DFT results

HfPd2 (space group I4/mmm) by r2SCAN+D3(BJ)-ATM => volume 16.7 Å³/atom
KZn2GaSe4 (space group I-4) by r2SCAN meta-GGA => volume 26.7 Å³/atom
RbTaOBr4 (space group C2) by rVV10 => volume 28.0 Å³/atom
CaMoN2 (space group P63/mmc) by optPBE-vdW => volume 11.5 Å³/atom
TaNb (space group Cmme) by r2SCAN+SOC => volume 18.0 Å³/atom
Ta2AlC MAX phase, -3% (11-20) biaxial strain by DFT (PBEsol) => volume 13.6 Å³/atom
CsK2AsO4 (space group I-42m), at 5 GPa by DFT-LDA => volume 17.1 Å³/atom
MgZr3 (space group I4/mmm) by MS-B86bl => volume 22.5 Å³/atom
SnB2TiO6 (space group R-3), -1.6% (11-20) biaxial strain by r2SCAN meta-GGA => volume 10.9 Å³/atom
davemaoite (CaSiO3) (space group Pm-3m), uniaxial strain ε = -1% along [001] by r2SCAN meta-GGA => volume 9.1 Å³/atom [observed: unstrained CaSiO3 (P-1): volume 13.36 Å³/atom (diffraction)]
SrCu2O2 (space group I41/amd), +0.5% (001) biaxial strain by DFT (PBEsol) => volume 14.5 Å³/atom
CsAlSeS (space group Ama2), uniaxial strain ε = +1% along [001] by DFT (PBEsol) => volume 35.2 Å³/atom
Al3N2As (space group I-4m2) by DFT-LDA => volume 13.4 Å³/atom
TaMo2 (space group Cmcm) by r2SCAN meta-GGA => volume 16.3 Å³/atom
Sn2S3Te (space group P3m1) by DFT-LDA => volume 23.7 Å³/atom
HfSiC2 (space group Pmn21) by PET-OMAD-S (machine-learned potential) => volume 11.2 Å³/atom
AuCuF6 (space group R-3) by r2SCAN+SOC => volume 14.1 Å³/atom
ZrNb2Al (space group P4/mmm) by r2SCAN meta-GGA => volume 18.7 Å³/atom
AlB2-type ZrB2 (space group P6/mmm) by MACE-MPA-0 (machine-learned potential) => volume 10.4 Å³/atom [observed: volume 10.18 Å³/atom (diffraction)]
WRh4Al3 (space group P4/mmm) by r2SCAN meta-GGA => volume 13.5 Å³/atom
Li6S2Se (space group I4/mmm) by DFT (PBEsol) => volume 15.9 Å³/atom
TiSn2 (space group I4/mmm) by r2SCAN+rVV10+SOC => volume 20.7 Å³/atom
FrCs2I2Br (space group Cm) by DFT (PBEsol) => volume 53.5 Å³/atom
PtIn2 (space group Fm-3m), +1.5% uniaxial strain along [110] by r2SCAN+SOC => volume 21.9 Å³/atom [observed: unstrained PtIn2 (Fm-3m): volume 21.48 Å³/atom (diffraction)]
HfZrO4 (space group I-4m2), +1.5% (001) biaxial strain by PET-MAD-S 1.6 (machine-learned potential) => volume 14.4 Å³/atom
AgGaI4 (space group I-4) by SOGGA => volume 37.6 Å³/atom
ZrNi2Si2 (space group I4/mmm), at 2.5 GPa by WC => volume 13.4 Å³/atom [observed: ZrNi2Si2 (I4/mmm) at ambient pressure: volume 13.61 Å³/atom (diffraction)]
HfW2ZrSi4 (space group Pm) by r2SCAN+SOC => volume 15.7 Å³/atom
W2Se2STe (space group Cm) by rVV10 => volume 22.0 Å³/atom
Re9CN2 (space group P-62m) by HSE06 hybrid DFT => volume 12.1 Å³/atom
HfTi2SiO8 (space group Cmm2), at 3 GPa by r2SCAN+D3(BJ)-ATM => volume 10.1 Å³/atom
AgGe (space group Cmcm) by DFT (PBEsol) => volume 17.6 Å³/atom